First-principles data

formula, space group, case, expt., theory, remark, result
Fr2Tl3I5(010), "C2/m, #12", film 7.6 angstroms in thickness, -, DFT-HSE06, -, electron affinity 1.9 eV
Zr2NiZn3(10-10), "P63/mmc, #194", film 4.4 angstroms in thickness, -, DFT-r2SCAN, -, density of states within about 0.2 eV of the Fermi level 0.978 states/eV per atom
ScNi4Zn, "F-43m, #216", "neutral Ni vacancy, 24 atoms per supercell, pure elements as reference", -, mBEEF, doubtful: it includes the strain energy of another functional's geometry, defect formation energy 1.6 eV
Co6BSi2, "P-62m, #189", "neutral native B interstitial, supercell size: 27 atoms", -, DFT-PBEsol, -, density of states within about 0.4 eV of the Fermi level 1.034 states/eV per atom; spin polarisation near the Fermi level -29.98 %; net spin moment of the cell 9.555 μB; largest spin moment on one atom 0.881 μB
Mg2ZnHgF4, "P2/m, #10", -, -, DFT-HSE06, -, calculated band gap 0.0 eV
K2Ni3S4, Fddd, -, volume 20.80 Å³/atom (diffraction), DFT-PBEsol, -, volume 20 Å³ per atom
YInSe3, "P3m1, #156", "neutral Se vacancy (next to 1 In), supercell size: 35 atoms", -, HSE06+D3(BJ), -, calculated widest gap near the Fermi level 1.855 eV; calculated gap between filled and empty levels 1.855 eV
BaNi3P2(100), "C2/m, #12", film 19.8 angstroms in thickness, -, DFT-HSE06, -, density of states within about 0.2 eV of the Fermi level 0.495 states/eV per atom